First-principles data

r2SCAN+D3(BJ) predicts that CdIn2S2Se2 (space group C2) has a calculated widest gap in the density of states around EF of 1.671 eV and a calculated ε(lowest unoccupied) − ε(highest occupied) of 1.671 eV. Experimentally, CdIn2S2Se2 (phase not stated) has a band gap of 1.95 eV (298 K).

PBEsol gives a silver-for-mercury substitution in ordered Cd0.75Hg0.25Te (space group Amm2) (1 in 4) a calculated widest gap in the density of states around EF of 0.280 eV and a calculated ε(lowest unoccupied) − ε(highest occupied) of 0.000 eV. Experimentally, Cd0.75Hg0.25Te (alloy, F-43m) has an optical gap of 1.15 eV (film, electrodeposited as x = 0.72, annealed at 300 C with Hg loss, optical absorption).

HSE06 gives a sulfur-for-selenium substitution (site 2 of 4) in TlSbSe2 (space group P1) (1 in 24) a calculated widest gap in the density of states around EF of 1.170 eV and a calculated ε(lowest unoccupied) − ε(highest occupied) of 1.170 eV. Experimentally, undoped TlSbSe2 (monoclinic, P21) has a band gap of 0.82 eV (single crystal).

mBJ predicts that a neutral interstitial lithium atom in Pb7S2Se3Te2 (space group P-1) (28-atom cell) has a calculated widest gap in the density of states around EF of 0.991 eV and a calculated ε(lowest unoccupied) − ε(highest occupied) of 0.000 eV.

r2SCAN gives a neutral yttrium-on-indium antisite (site 2 of 2) in CsYIn2Cl6 (space group R3) (30-atom cell) a calculated widest gap in the density of states around EF of 2.355 eV and a calculated ε(lowest unoccupied) − ε(highest occupied) of 0.469 eV.

HISS gives a tellurium-for-indium substitution (site 1 of 2) in indium vanadate-I (25% Te) a calculated widest gap in the density of states around EF of 2.219 eV, a calculated ε(lowest unoccupied) − ε(highest occupied) of 2.219 eV, a net magnetic moment of the simulation cell (spin only) of 1 μB and a largest single-site spin moment (m_max) of 0.176 μB.

LAK gives a neutral He interstitial in CaBi2O6 (space group P-31m) (27-atom cell) a calculated widest gap in the density of states around EF of 1.640 eV and a calculated ε(lowest unoccupied) − ε(highest occupied) of 1.640 eV.

TM gives Bi substituting for Pb (site 2 of 2) in PbO (space group P63mc) (1 in 16) a calculated widest gap in the density of states around EF of 1.314 eV and a calculated ε(lowest unoccupied) − ε(highest occupied) of 0.000 eV. As measured, undoped PbO (α, P4/nmm) has a band gap of 1.96 eV (direct).

PBEsol predicts that Ga2Al5P7 (space group Imm2) has a calculated widest gap in the density of states around EF of 1.373 eV and a calculated ε(lowest unoccupied) − ε(highest occupied) of 1.373 eV.

HSE06 predicts that alpha-nickel molybdate (space group C2/m) has a calculated widest gap in the density of states around EF of 3.996 eV, a calculated ε(lowest unoccupied) − ε(highest occupied) of 3.996 eV and a largest single-site spin moment (m_max) of 1.717 μB. In the lab, it shows a band gap of 2.2 eV and an ordered moment of 1.45 μB (for Ni, 1.5 K, neutron powder diffraction).

HSE12s predicts that a neutral sulfur-on-lead antisite (site 1 of 6) in Pb6SnS3Se4 (space group P1) (28-atom cell) has a calculated widest gap in the density of states around EF of 0.495 eV and a calculated ε(lowest unoccupied) − ε(highest occupied) of 0.495 eV.

DD-PBE0 predicts that ZrS3 (zirconium trisulfide) (space group P2_1/m) has a calculated widest gap in the density of states around EF of 1.995 eV and a calculated ε(lowest unoccupied) − ε(highest occupied) of 1.995 eV. Experiment gives it an optical gap of 2.17 eV (monoclinic, single crystal, optical transmission).